First-principles data

Formula  Space group  Case  Theory  Mean atomic volume [Å^3/atom]  lab value
CaCu₂Zn₂B  P4/mmm, no. 123  -  HSE06  15.4  -
IrAg₂Co₃  P2/m, no. 10  -  r²SCAN  13.9  -
In₃PtSn₈  Pm3̄m, no. 221  -  HSE06  28.5  -
WRu₄Al₃  P4/mmm, no. 123  -  MS0  13.6  -
Pt₃Ga  R3̄m, no. 166  -  r²SCAN  14.9  Pt3Ga (P4/mbm): volume = 14.76 Å³/atom (diffraction)
CsYCdBr₆  P312, no. 149  -  LDA  37.4  -
Ba₂AuCu  R3m, no. 160  -1.2% uniaxial strain along [1-100]  HSEsol  37.2  -
mercury selenogallate (HgGa₂Se₄)  P4̄2m, no. 111  -  PBEsol+D3(BJ)  24.5  -